Computed values

At the PBEsol level, ScInN₂ (P3m1, trigonal) shows a volume of 14.7 Å^3/atom.
According to rSCAN, Pd₂Ge (P6₃/mmc, hexagonal) (under 5 GPa) has a N(E) within ~0.2 eV of EF of 0.445 states/eV per atom.
According to PBEsol, Cs₂CuBiF₆ (P4/mmm, tetragonal) has an a of 4.461 Å, a unit-cell parameter c of 10.03 Å, a mass per unit volume of 5.428 g/cm3 and a mean nearest-neighbor separation of 2.374 Å.
At the r2SCAN level, TiMoCu (F-43m) (on the lattice of TiMoAl) shows a mean nearest-neighbor separation of 2.637 Å and an average nearest-neighbor distance at the 4-coordinate Cu site of 2.637 Å.
According to vdW-DF-C09, HfZrTiN3 (P3m1) has a calculated E_gap of 0.00 eV.
According to GFN1-xTB (tight binding), zinc-blende BP ([110] axis strained uniaxially by -1%) has a volume of 11.9 Å^3/atom. Experimentally, unstrained BP (F-43m) has a volume of 11.77 Å³/atom (diffraction).
At the HSE06 level, La2ScFeO6 (P-6m2) (on the lattice of La2ScAlO6) shows a net magnetization of 0.50 μB per atom.
At the PBE level, Zr₅CN₄ (R3̄m, rhombohedral) (remark: doubtful: it includes the strain energy of another functional's geometry) shows an enthalpy of formation of -1.67 eV atom⁻¹.
According to PBEsol, In2GaAlS6 (R3) has a CBM effective mass of 0.11 m0.
According to GFN1-xTB (tight binding), SnSi₇C₈ (Cm, monoclinic) (remark: doubtful) has a CBM effective mass of 0.42 m0.
At the r2SCAN level, NdGa₃ (Pm3̄m, cubic) shows a net magnetization of 0.00 μB per atom.
According to r2SCAN, AgCu2Al (R3m) (at 1.5 GPa) has an a of 4.235 Å, a unit-cell parameter c of 20.86 Å, a mass per unit volume of 8.053 g/cm3, a mean nearest-neighbor separation of 2.527 Å, a shortest bond length from Cu to its first coordination sphere of 2.425 Å and a longest Cu bond length in the first coordination shell of 3.113 Å.